* cubic Sn₃Ge₅ (P4̄3m, cubic): GGA-PBEsol enthalpy of formation 0.04 eV atom⁻¹
* TiSnSe4 (P21/m): PBE+D3(BJ) enthalpy of formation -0.70 eV atom⁻¹
* Pb2ZrTiO6 (P4mm): r²SCAN enthalpy of formation -2.67 eV atom⁻¹
* hexagonal Pd₁₂ZrGe₂Si₃ (P6̄, hexagonal): GGA-PBE enthalpy of formation -0.62 eV atom⁻¹
* monoclinic Ga₆P₂As₃Sb (Cm, monoclinic): SCAN (remark: doubtful: it includes the strain energy of another functional's geometry) enthalpy of formation -0.32 eV atom⁻¹
* monoclinic Au₃CuSn₄ (C2/m, monoclinic): PET-OMAD-S (machine-learned potential) enthalpy of formation -0.17 eV atom⁻¹
* monoclinic Mg₂ZnCd₃O₆ (Cm, monoclinic): GGA-PBEsol enthalpy of formation -1.66 eV atom⁻¹
* orthorhombic HfScW₂Mo₂ (Imm2, orthorhombic): PET-MAD-S 1.6 (machine-learned potential) enthalpy of formation -0.09 eV atom⁻¹
* Pt2GeSi (Pmc21): GGA-PBEsol enthalpy of formation -0.61 eV atom⁻¹
* tetragonal RhNiAl₂ (P4/mmm, tetragonal): GGA-PBEsol enthalpy of formation -0.87 eV atom⁻¹
* monoclinic CdSn₅O₆ (Pm, monoclinic), isolated sheet, 1L: PBE+D3(BJ) enthalpy of formation -1.13 eV atom⁻¹
* monoclinic NbWS₄ (Pm, monoclinic), isolated sheet, 1L: PBE+D3(BJ) enthalpy of formation -0.95 eV atom⁻¹
* monoclinic As₂Se₃ (P2₁/c, monoclinic): LDA (remark: doubtful: it includes the strain energy of another functional's geometry) enthalpy of formation -0.07 eV atom⁻¹; vs experimental value: formation enthalpy = -85.9 kJ/mol, or -0.178 eV per atom (at 298 K, by fluorine combustion calorimetry)
* 2H-TaS₂: PBE+D3(BJ) enthalpy of formation -1.18 eV atom⁻¹; vs experimental value: formation enthalpy = -354 kJ/mol (powder, Kubaschewski's thermochemical tables)
* Ga4Al2As5N (Pm): GGA-PBEsol enthalpy of formation -0.33 eV atom⁻¹
* monoclinic Sc₃In₂N₅ (C2/m, monoclinic): GGA-PBEsol enthalpy of formation -1.17 eV atom⁻¹